SrIn2Ga2 (I4/mmm) was studied in r2SCAN, where its ω_max(Γ) without LO-TO splitting equals 231 cm⁻¹, its lowest optical phonon frequency equals 37 cm⁻¹ and its ν(Sr) for oscillation in unison with its own images equals 81 cm⁻¹.
LaGaGeI (R3̄m, No. 166) was studied in HSE06, where its calculated electronic band gap equals 0.95 eV.
Within r2SCAN, NbCoB (Pnma) is found to have a density of 8.30 g/cm³, a decomposition energy (negative if stable) of 47 meV per atom, a cohesive energy per atom of 6.30 eV per atom and a total DOS at the Fermi energy of 0.67 per eV per atom.
Within r2SCAN, Tc2Ir7C (P-6m2) is found to have an E_form of -0.02 eV per atom.
zinc phosphorus trisulfide (C2/m, No. 12) was studied in r2SCAN+rVV10, where its average in-plane electron effective mass equals 0.27 m_e.
Within r2SCAN, Fe3Ge (Fm-3m) is found to have an E_form of -0.01 eV per atom.
Within r2SCAN+rVV10, rubidium metaborate (R3̄c, No. 167) is found to have an orientation-averaged dn/dp of 12.23 10⁻³ per GPa, a maximum stress-optic constant C of 7.29 per TPa, a maximum acousto-optic figure of merit M_2 for longitudinal waves of 6.60 10⁻¹⁵ s³/kg and a largest Brillouin scattering figure of merit n⁷p²/ρv of 113.4 10⁻⁹ m² s/kg.
Within r2SCAN, Ac₂BeO₄ (P2₁/c, No. 14) is found to have a decomposition energy (negative if stable) of 3 meV per atom.
Within r2SCAN+rVV10, KTi₄S₈ (I4/m, No. 87) is found to have a mean atomic volume of 20.1 Å3/atom.
Ta₂ZnC (P6₃/mmc, No. 194) was studied in PBEsol, where its density equals 13.00 g/cm³ and its total DOS at the Fermi energy equals 0.27 per eV per atom.
Within r2SCAN, Ca₃Au₆Ga₅ (Immm, No. 71) is found to have a density of 9.99 g/cm³, a decomposition energy (negative if stable) of 20 meV per atom, a cohesive energy per atom of 3.53 eV per atom and a total DOS at the Fermi energy of 0.33 per eV per atom.
Mg₂SiTe₄ (I4̄, No. 82) was studied in r2SCAN+rVV10, where its calculated electronic band gap equals 1.72 eV.
In experiments on K2AgVS4 (Fddd), the volume is 26.18 Å³/atom (diffraction). Within r2SCAN+rVV10, K₂AgVS₄ (Fddd, No. 70) is found to have a mean atomic volume of 25.3 Å3/atom.
LaPdBi₂ (P4/nmm, No. 129) was studied in r2SCAN, where its E_form equals -0.80 eV per atom.
Within PBEsol, Sc2CO (P4/mmm) is found to have an electron-phonon resistivity at 300 K along the direction of highest conductivity of 14.11 μΩ·cm, a resistivity anisotropy ρ_max/ρ_min of 1.10, a phonon-limited electrical resistivity at 77 K from the Ziman formula of 0.44 μΩ·cm, a temperature coefficient of the phonon-limited resistivity at 300 K of 0.53 % per K, an electron momentum relaxation time at 300 K (Drude model) of 36.8 fs and a plasma frequency (PBEsol) of 3.02 eV.
When TbMg3 (Fm-3m) is measured, the volume is 24.27 Å³/atom (diffraction). Within r2SCAN, D03 TbMg₃ is found to have a mean atomic volume of 24.3 Å3/atom.